formula; symmetry; case; method; remark; result; lab value
fcc silver; -; -; PBEsol; doubtful; density of states N(E) averaged over approximately EF ± 0.2 eV 0.275 states/eV per atom; -
WTe2 (tungsten ditelluride); Pmn2_1; substitutional iodine impurity at the tellurium site (I_{Te}) (site 3 of 4), 1 in 16; r2SCAN+rVV10; -; density of states N(E) averaged over approximately EF ± 0.4 eV 0.271 states/eV per atom; -
NaCl-type barium telluride; -; substitutional bismuth impurity at the tellurium site (Bi_{Te}), 1 in 16; r2SCAN+D4; -; "total spin moment ms of the cell 1 μB; maximum local spin moment 0.450 μB"; -
ordered Ge0.8Si0.2; C2/m; (100) surface, 5.7 Å film, hydrogen-capped; PBE; doubtful: it includes the strain energy of another functional's geometry; excess energy per unit surface area vs. the bulk and free H2 molecules 0.410 J/m^2; -
ordered AlSe0.5S0.5; R3m; -; HSE03; -; computed band gap Eg 1.80 eV; -
BiSbTe; P3m1; -; PET-MAD-S 1.6 (machine-learned potential); -; "elastic stiffness coefficient c44 14.43 GPa; Poisson's ratio (Hill) 0.283; aggregate compressional wave velocity VP 2.266 km/s; shear sound speed (polycrystalline) 1.247 km/s; θD^el 127.1 K"; -
ordered Al1.5Ga0.5O3; R3; -; PBE0@PBE; -; "computed maximum gap around the Fermi energy 7.409 eV; computed occupied-unoccupied gap 7.409 eV"; Al1.5Ga0.5O3 (alloy, R-3c): band gap 7.88 eV (film, XPS energy-loss onset)
Ni2AsI; P-6m2; -; PBE; -; average volume per atom 18.2 A^3/atom; -